Calculated properties

Cu₂WP₂Cl₂, two-dimensional structure
functional: PBEsol0
remark: doubtful
EA: 3.15 eV

β-Si₃N₄ (0001), 5.8 Å slab
functional: DFT (LDA)
calculated energy gap: 2.25 eV
expt.: bulk Si3N4 (amorphous): band gap = 5.0 eV (approximate value)

KNi2Se2 [I4/mmm]
functional: DFT (PBEsol)
ΔHf: -0.53 eV atom⁻¹

InGaO3 [R3c]
functional: DFT (PBEsol)
a: 5.267 angstrom
unit-cell parameter c: 13.81 angstrom
density ρ: 6.982 g/cm^3
average nearest-neighbour interatomic distance: 1.980 angstrom
shortest nearest-neighbor distance: 1.945 angstrom

rhombohedral ScInAlGaO₆ [R3]
functional: DFT (PBEsol)
shear modulus (VRH average): 89.72 GPa
modulus of elasticity (Hill average): 233.9 GPa
elastic constant C11: 345.2 GPa
elastic constant C12: 160.7 GPa
elastic constant C13: 121.3 GPa
elastic constant C33: 302.6 GPa

B1 MgO (001), 8.4 Å slab
functional: hybrid DFT (HSE06)
ionization energy: 6.36 eV
expt.: MgO (Fm-3m): ionisation energy = 6.7 eV (MIES)

rhombohedral Zr₃SnGeC₃ [R3m]
functional: DFT (PBE)
D(E) averaged from about 0.4 eV below to about 0.4 eV above EF: 0.286 states/eV per atom

orthorhombic Sn₂MgO₃ [Cmme], two-dimensional structure, thickness of 2 layers
functional: rev-vdW-DF2
average nearest-neighbour interatomic distance: 2.112 angstrom
vertical distance between the top and bottom atoms: 7.185 angstrom
average interlayer spacing: 4.939 angstrom

Hf2TiN3 [Immm], (001) surface, 9.4 Å film
functional: DFT (PBEsol)
average nearest-neighbour interatomic distance: 2.132 angstrom
vertical distance between the film's topmost and bottommost nuclei: 7.624 angstrom
shortest nearest-neighbor distance: 2.062 angstrom

rhombohedral NaLiNb₂O₆ [R3], Mg_Na center, 1-in-4 replacement
functional: PET-OMat-S (machine-learned potential)
substitution energy: -1.13 eV

monoclinic Bi₂InSbTe₆ [Cm], two-dimensional structure, 1-layer slab
functional: hybrid DFT (HSE06)
calculated smallest valence-to-conduction band gap at the same k-point: 1.334 eV

tetragonal V₅S₄ (110) [I4/m], 6.3 Å slab
functional: DFT (PBEsol)
average nearest-neighbour interatomic distance: 2.331 angstrom
vertical distance between the film's topmost and bottommost nuclei: 4.229 angstrom
shortest nearest-neighbor distance: 2.290 angstrom

orthorhombic ordered In₀.₅Ga₀.₅N [Pmc2₁]
functional: DFT (PBEsol)
volume per atom: 13.3 A^3/atom

Nb2AlC MAX phase [P63/mmc], (10-10) surface, 5.4 Å film
functional: DFT (PBE)
remark: doubtful
D(E) averaged from about 0.2 eV below to about 0.2 eV above EF: 0.562 states/eV per atom

monoclinic Ta₅NbN₃ [Cm], S_N center (site 2 of 2), 1-in-9 replacement
functional: vdW-DF-cx
D(E) averaged from about 0.4 eV below to about 0.4 eV above EF: 0.457 states/eV per atom

PdNiGe2 [Pmn21], (100) surface, 7.0 Å film
functional: DFT (r2SCAN)
surface energy γ: 1.35 J m-2

monoclinic SnGeSSe [P2₁/m], two-dimensional structure, 1-layer slab
functional: DFT (LDA)
EA: 4.26 eV

Al3PAsSb [P3m1], Se substituting for P, 1 in 4
functional: DFT (LDA)
a: 4.089 angstrom
unit-cell parameter c: 9.894 angstrom
mean dopant–neighbour distance over the 4 closest atoms: 2.578 angstrom
volumetric strain based on volume per atom: 1.030 %

ordered Bi₂S₁.₅Te₁.₅, I_S center (3-fold site) in a sheet, 1-in-6 replacement
functional: DFT (PBEsol)
remark: doubtful: it includes the strain energy of another functional's geometry
substitution energy: -0.04 eV

tetragonal ZrCrRu₂ [P4/mmm]
functional: DFT (PBE)
ΔHf: -0.15 eV atom⁻¹

rhombohedral InGaS₃ (11-20) [R3c], 6.4 Å slab
functional: HSE06@PBE
calculated energy gap: 2.13 eV
expt.: bulk InGaS3 (P61): band gap = 2.73 eV (imaging spectroscopic ellipsometry)

As₂S₃, neutral V_S center (site 1 of 6) in a sheet, supercell of 20 atoms
functional: HSE06@PBE
calculated largest Eg near the Fermi energy: 2.943 eV
calculated energy of the lowest unoccupied state relative to the highest occupied state: 2.943 eV

rhombohedral CoNiSi₄ [R-3m], Ge_Si center (10-fold site), 1-in-16 replacement
functional: SevenNet-l3i5 (machine-learned potential)
substitution energy: 0.64 eV

WZ AlAs (10-10), 14.0 Å slab
functional: DFT (PBE)
surface energy γ: 0.62 J m-2